Computed values

HSE predicts that BiTe2 (C2/m) has a calculated smallest valence-to-conduction band separation at the same k-point of 0.72 eV, a calculated band gap with SOC of 0.15 eV and a calculated min. direct gap (incl. SOC) of 0.29 eV.

HSE gives K3PuO4(OH)2·2H2O (P21/c) a calculated smallest valence-to-conduction band separation at the same k-point of 3.87 eV.

HSE gives C18H12BrN5O (P-1) a calculated smallest valence-to-conduction band separation at the same k-point of 4.18 eV and a calculated band gap with SOC of 4.11 eV.

HSE predicts that Ca2KCsAs2 (P4mm) has a calculated smallest valence-to-conduction band separation at the same k-point of 2.26 eV and a calculated band gap with SOC of 1.91 eV.

HSE gives CaSbCl6 (C2/m) a calculated smallest valence-to-conduction band separation at the same k-point of 0.96 eV.

HSE gives V4ZrS8 (P63/mmc) a calculated smallest valence-to-conduction band separation at the same k-point of 1.08 eV.

HSE predicts that SrNbO2N (P4mm) has a calculated smallest valence-to-conduction band separation at the same k-point of 3.34 eV and a calculated band gap with SOC of 2.97 eV. In the lab, SrNbO2N (perovskite, I4/mcm) shows a band gap of 1.8 eV (powder, UV-vis diffuse reflectance spectroscopy). In the lab, SrNbO2N (phase not stated) shows a band gap of 1.8 eV.

GW (G0W0@r2SCAN) predicts that SrNb6O16 (Amm2) has a calculated smallest valence-to-conduction band separation at the same k-point of 3.81 eV, a renormalisation factor Z at the valence-band maximum of 0.73, a renormalisation factor Z at the conduction-band minimum of 0.78, a calculated band gap with SOC of 3.16 eV and a calculated min. direct gap (incl. SOC) of 3.81 eV.

HSE gives PbBi2O4 (C2/m) a calculated smallest valence-to-conduction band separation at the same k-point of 2.92 eV, a calculated band gap with SOC of 2.75 eV and a calculated min. direct gap (incl. SOC) of 2.80 eV.

HSE gives LaTlSeS (R3m) a calculated smallest valence-to-conduction band separation at the same k-point of 2.92 eV, a calculated band gap with SOC of 2.33 eV and a calculated min. direct gap (incl. SOC) of 2.75 eV.

HSE predicts that Pb2K6O5 (P-1) has a calculated smallest valence-to-conduction band separation at the same k-point of 3.08 eV, a calculated band gap with SOC of 3.09 eV and a calculated min. direct gap (incl. SOC) of 3.09 eV.

HSE predicts that Cd2La2AsPO2 (P4mm) has a calculated smallest valence-to-conduction band separation at the same k-point of 1.97 eV and a calculated band gap with SOC of 1.90 eV.

HSE predicts that C19H18OS (P-1) has a calculated smallest valence-to-conduction band separation at the same k-point of 3.16 eV and a calculated band gap with SOC of 3.10 eV.

HSE predicts that NpP2ClO8 (C2/m) has a calculated smallest valence-to-conduction band separation at the same k-point of 2.00 eV.

HSE predicts that CrSbSe4O12 (P21/c) has a calculated smallest valence-to-conduction band separation at the same k-point of 4.05 eV and a calculated band gap with SOC of 3.97 eV.

HSE predicts that AlBiO3 (Pmc21) has a calculated smallest valence-to-conduction band separation at the same k-point of 4.02 eV, a calculated band gap with SOC of 3.27 eV and a calculated min. direct gap (incl. SOC) of 3.68 eV.

r2SCAN+U predicts that MnCuLa2O6 (C2/m) has a calculated smallest valence-to-conduction band separation at the same k-point of 1.53 eV.

HSE gives EuGe2VO7 (C2) a calculated smallest valence-to-conduction band separation at the same k-point of 1.00 eV.

HSE predicts that CaLa2PdO6 (P21/c) has a calculated smallest valence-to-conduction band separation at the same k-point of 3.65 eV and a calculated band gap with SOC of 3.60 eV.

HSE gives KZnPdCl6 (C2) a calculated smallest valence-to-conduction band separation at the same k-point of 1.95 eV.

HSE gives UTbCa2O6 (R3) (remark: 4f levels left out) a calculated smallest valence-to-conduction band separation at the same k-point of 4.05 eV.

HSE predicts that MgNa3Rb3Br8 (R-3m) has a calculated smallest valence-to-conduction band separation at the same k-point of 5.26 eV, a calculated band gap with SOC of 5.09 eV and a calculated min. direct gap (incl. SOC) of 5.09 eV.

HSE predicts that MoWTe3Se (P-6m2) has a calculated smallest valence-to-conduction band separation at the same k-point of 0.38 eV, a calculated band gap with SOC of 0.05 eV and a calculated min. direct gap (incl. SOC) of 0.05 eV.

r²SCAN gives BaSrGeO4 (P21/m) a calculated smallest valence-to-conduction band separation at the same k-point of 4.51 eV.